| Crystal | Space group | System | Method | Remark | Result | observed |
|---|---|---|---|---|---|---|
| Nb6CuP2 | P-62m, No. 189 | - | r2SCAN | without LO-TO splitting | highest optical phonon frequency at Γ 359 1/cm | - |
| Ca2PtZn2 | Immm, No. 71 | - | LDA | - | density of states N(E) averaged over approximately E_F ± 0.2 eV 0.577 states/eV per atom | - |
| CoPtGeSi | Pmc21 | +5.4% shear strain between [001] and [100] | HSE06 | - | calculated energy band gap 0.00 eV | - |
| Mn2RuAuSb2 | P-4m2, No. 115 | ε_[110] = +2%, uniaxial | PBEsol+SOC | - | magnetization M 1.18 μB per atom | - |
| Sr3ZrTi2O9 | P-3m1, No. 164 | - | AM05 | - | electron effective mass 0.56 m_0 | - |
| TcAgF6 | R-3, No. 148 | - | LDA | doubtful: it includes the strain energy of another functional's geometry | heat of formation -1.94 eV/atom | - |
| KNa2P | Pmmn, No. 59 | - | PET-OMat-S (machine-learned potential) | - | heat of formation -0.30 eV/atom | - |
| Zn2Hg2SeTe3 | Cm, No. 8 | - | HLE16 | - | hole effective mass m_h* harmonically averaged over directions 0.187 m_0 | - |
| Cu5Al7 | Amm2 | - | MACE-MPA-0 (machine-learned potential) | - | V/N 14.1 Å³/atom | - |
| VRh8 | I4/mmm, No. 139 | at 9 gigapascals | PBEsol | - | density of states N(E) averaged over approximately E_F ± 0.2 eV 1.035 states/eV per atom | - |
| WSiO4 | Pmmm | Pmm2 order with 50% unlike pairs | LAK | doubtful: it includes the strain energy of another functional's geometry | heat of formation -2.29 eV/atom | - |
| Mg2Ag3Cd3 | P-6m2, No. 187 | ε_[1-100] = -0.8%, uniaxial | PBEsol | - | density of states N(E) averaged over approximately E_F ± 0.2 eV 0.298 states/eV per atom; energy difference ΔE with respect to the unstrained lattice 0.432 meV/atom; longitudinal stress in uniaxial tension (+) or compression (−) -0.791 GPa | - |
| Ir7Ni | Fm-3m, No. 225 | ε_[110] = -1.5%, uniaxial | PET-OMat-S (machine-learned potential) | - | V/N 14.1 Å³/atom | - |
| Be2HgZn2Se5 | R3m | -1.5% uniaxial strain along [11-20] | r2SCAN | - | calculated minimum direct band gap 0.959 eV | - |
| Fe7Sn | I4/mmm, No. 139 | - | MN15-L | - | density of states N(E) averaged over approximately E_F ± 0.2 eV 0.515 states/eV per atom; spin polarization ratio near the Fermi energy -45.99 %; highest spin moment of any atom 2.829 μB | - |
| cubic perovskite BaVO3 | - | ε_[111] = +1.5%, uniaxial | MACE-MPA-0 (machine-learned potential) | - | energy difference ΔE with respect to the unstrained lattice 2.193 meV/atom; longitudinal stress in uniaxial tension (+) or compression (−) 3.600 GPa | - |
| C8H12N4 | P-1 | +2.4% uniaxial strain along [001] | HSE06+D3 | - | calculated energy band gap 4.84 eV | - |
| Ba2PbS3 | P-3m1, No. 164 | in the Ba2CaS3 lattice | PBEsol | - | Voigt–Reuss–Hill shear modulus 27.81 GPa; modulus of elasticity (Hill average) 72.38 GPa; c11 94.93 GPa; c12 34.61 GPa; c13 50.63 GPa | - |
| CH3Cl | P21/c, No. 14 | - | rVV10 | doubtful | hole effective mass m_h* harmonically averaged over directions 3.233 m_0 | - |
| Ni12AlSb3 | P4/mmm, No. 123 | - | SevenNet-0 (machine-learned potential) | - | wavenumber of the lowest-lying optical phonon at the Brillouin zone centre (negative if imaginary) 52.28 1/cm | - |
| Pt (platinum) | Fm-3m, No. 225 | - | LDA (VWN) | - | calculated energy band gap 0.00 eV | band gap = 0 eV (a metal, no gap) |
| Pb3Cd2S5 | I4/mmm, No. 139 | -1.5% biaxial strain parallel to (100) | HSE06 | - | calculated minimum direct band gap 1.101 eV; hole effective mass m_h* harmonically averaged over directions 0.254 m_0; energy difference ΔE with respect to the unstrained lattice 3.933 meV/atom; mean in-plane stress (negative in compression) -1.763 GPa | - |
| FeIr4AgGa2 | P4/mmm, No. 123 | - | MACE-MPA-0 (machine-learned potential) | doubtful: it relaxed to a cell whose proportions differ from the given one's by over 8% | compression modulus 225 GPa | - |
| Ti2Co3Mg2 | R3m, No. 160 | - | EAM (force field) | doubtful: it relaxed to a cell whose proportions differ from the given one's by over 8% | Voigt–Reuss–Hill shear modulus 35.91 GPa; modulus of elasticity (Hill average) 96.78 GPa; c11 175.3 GPa; c12 83.51 GPa; c13 63.68 GPa; c33 179.5 GPa | - |
| NiAl2B2 | P4/mbm | - | HSE06 | without LO-TO splitting | highest optical phonon frequency at Γ 817 1/cm | - |
| Sc2Fe3Ir | R-3m | spins up-up-down | LDA+SOC | - | magnetization M 0.10 μB per atom | - |
| CoIrGe2 | P21, No. 4 | ε_[001] = +0.8%, uniaxial | r2SCAN | - | V/N 13.8 Å³/atom | - |
| CS2 (carbon disulfide) | Cmce, No. 64 | (001) in-plane biaxial strain of -2.4%, no out-of-plane cell relaxation | r²SCAN+D3(BJ) | - | median photon energy of the optical transitions 4.337 eV; energy difference ΔE with respect to the unstrained lattice 1.778 meV/atom; mean in-plane stress (negative in compression) -0.401 GPa | - |
| C2F4 | P21/c | at 2 GPa | HSE06+BSE | - | lowest direct exciton binding energy 4.066 eV; optical gap (lowest bright exciton) 4.493 eV; RI at 589 nm (incl. excitons) 1.557 | - |
| FePb2TaO6 | I4/m | - | MACE-MPA-0 (machine-learned potential) | not the ground state | wavenumber of the lowest-lying optical phonon at the Brillouin zone centre (negative if imaginary) -58.46 1/cm | - |
| C18H10F2N2O4 | P-1, No. 2 | at 2 gigapascals | HSE06+D3(BJ) | - | V/N 9.1 Å³/atom | C18H10F2N2O4 (P-1) at ambient pressure: volume = 10.92 Å³/atom (293 K, diffraction) |
| chalcopyrite-type zinc tin antimonide | - | ε_[110] = +1.6%, uniaxial | HSE06 | - | V/N 32.0 Å³/atom | - |